DFT results

We ran r2SCAN+rVV10 on SnS2 in Fd-3m and found that its bulk elastic modulus is 47 GPa. Measurements on SnS2 (P-3m1) find a bulk modulus of 27.9 GPa.

We ran r2SCAN meta-GGA on TaBe3 in R-3m and found that its bulk elastic modulus is 170 GPa.

When Y3HgTe2 in Immm is calculated with r2SCAN+rVV10, the bulk elastic modulus is 65 GPa.

When Rb2Fe2TiMo6O24 in P-1 is calculated with r2SCAN+U, the bulk elastic modulus is 29 GPa.

We ran r2SCAN+rVV10 on AgCd2GaTe4 in I-42m and found that its bulk elastic modulus is 46 GPa.

We ran r2SCAN+rVV10 on pyrite-type GeN2 in Pa-3 and found that its bulk elastic modulus is 280 GPa. Experiment gives GeN2 (Pa-3) a bulk modulus of 284 GPa.

We ran r2SCAN+D3 on ZrVCl6 in P-31c and found that its bulk elastic modulus is 17 GPa.

We ran r2SCAN meta-GGA on KNaGdNbO5 in P4/nmm and found that its bulk elastic modulus is 86 GPa.